Q: What does MS-B86bl give for Al$_3$Pd$_2$Sr in P6/mmm, hexagonal?
A: The formation energy is -0.70 eV per atom.

Task: estimate the r2SCAN meta-GGA result for ZnS in R3m, rhombohedral ((0001)-plane biaxial strain: +4.5%).
Answer: lowest optical phonon at the zone centre (negative if imaginary) 58.70 cm⁻¹

Q: What does rev-vdW-DF2 give for AlInSc$_4$N$_6$ in C2/m, monoclinic (remark: doubtful: it includes the strain energy of another functional's geometry)?
A: The formation energy is -1.55 eV per atom.

Task: estimate the GGA-PBEsol result for MnCd$_2$O$_3$ in P6$_3$mc, hexagonal (remark: not the ground state).
Answer: volume 14.9 Å³ per atom

Task: estimate the PBEsol on HSE06 bands + SOC result for Al$_2$STe$_2$ in Imm2, orthorhombic.
Answer: electron mobility at 300 K (mean over directions) 100.8 cm²/(V s) and hole mobility at 300 K (mean over directions) 41.26 cm²/(V s)

Q: What does PET-OMat-S (machine-learned potential) give for Ga$_2$RhSc$_3$ in P4/mmm, tetragonal (remark: doubtful: it relaxed to a cell whose proportions differ from the given one's by over 8%)?
A: The volume is 18.4 Å³ per atom.

Q: What does GGA-PBEsol give for LiRbGeF$_6$ in P312, trigonal?
A: The mean electron effective mass is 0.70 electron masses.

Task: estimate the r2SCAN meta-GGA result for Cs2MgZnAg2Se4 in C222.
Answer: hole mass (harmonic mean over directions) 0.736 m_e, highest zone-centre vibration of the computed cell 305.4 cm⁻¹ and energy of mixing from CsMgAgSe2 and CsZnAgSe2 in the Cmme structure -1.947 meV/atom

Q: What does r2SCAN-L give for RhNb$_3$ in Pm$\bar{3}$n, cubic ((001)-plane biaxial strain: +1.5%)?
A: The volume is 17.5 Å³ per atom.
Measurements on unstrained RhNb3 (Pm-3n) find a volume of 16.73 Å³/atom (diffraction).

Task: estimate the PET-OMAD-S (machine-learned potential) result for RhF$_3$ in R$\bar{3}$c, rhombohedral.
Answer: volume 11.7 Å³ per atom
As measured, it has a volume of 11.64 Å³/atom (diffraction).

Q: What does optB88-vdW give for monoclinic TaNb₃PN₃ in Cm (remark: doubtful: it includes the strain energy of another functional's geometry)?
A: The formation energy is -1.21 eV per atom.

Task: estimate the r2SCAN+rVV10 result for YPd5Ge in P4/mmm.
Answer: volume 16.6 Å³ per atom